Benchmark for C6H6N4 (P21/c)

Volume
- calculated, r2SCAN+rVV10: 9.39 Å³/atom
- lab: 10.06 Å³/atom (200 K, diffraction)